Simulation summary

Calculations on monoclinic Nb6Cu5Rh (space group C2/m, No. 12) with PET-OMat-S (machine-learned potential) yield an atomic volume of 15.3 Å³ per atom. With r2SCAN, we obtain for monoclinic InGa2BAs3P (space group Cm, No. 8) an atomic volume of 21.0 Å³ per atom. With PET-MAD-S 1.6 (machine-learned potential), we obtain for trigonal TaNbN (space group P-3m1, No. 164) an atomic volume of 13.5 Å³ per atom. Calculations on tetragonal lead(IV) sulfide (space group I4/mcm, No. 140) (ε_[100] = +1.2%, uniaxial) with LDA yield an atomic volume of 22.2 Å³ per atom. Measurements on unstrained ZnMoO4 (P-1) find a volume of 14.27 Å³/atom (diffraction). With MACE-MPA-0 (machine-learned potential), we obtain for ZnMoO4 (space group P2/c) (-1.5% uniaxial strain along [001]) an atomic volume of 11.5 Å³ per atom. With PBEsol+D3(BJ), we obtain for Cs2SrF4 (space group I4/mmm) (+1% biaxial strain in the (001) plane) an atomic volume of 22.3 Å³ per atom. Calculations on tetragonal PdIn2 (space group I4/mcm, No. 140) with HSE06 yield an atomic volume of 20.6 Å³ per atom. With PET-OMAD-S (machine-learned potential), we obtain for AlB4N5 (space group I-4) (at 8 GPa) an atomic volume of 6.5 Å³ per atom. With BEEF-vdW, we obtain for monoclinic Sc4TiVNi6 (space group C2/m, No. 12) (pressurized to 15 GPa) an atomic volume of 13.6 Å³ per atom. With AM05, we obtain for A15 vanadium-gallium an atomic volume of 13.2 Å³ per atom. With r2SCAN, we obtain for cubic Nb4Rh4Sn3Sb (space group P-43m, No. 215) ((111) biaxial strain, ε = -0.5%) an atomic volume of 19.5 Å³ per atom. Experiment gives ZrGa2 (Cmmm) a volume of 17.69 Å³/atom (diffraction). Calculations on hexagonal ZrGa2 (space group P6/mmm, No. 191) with PBEsol yield an atomic volume of 17.3 Å³ per atom.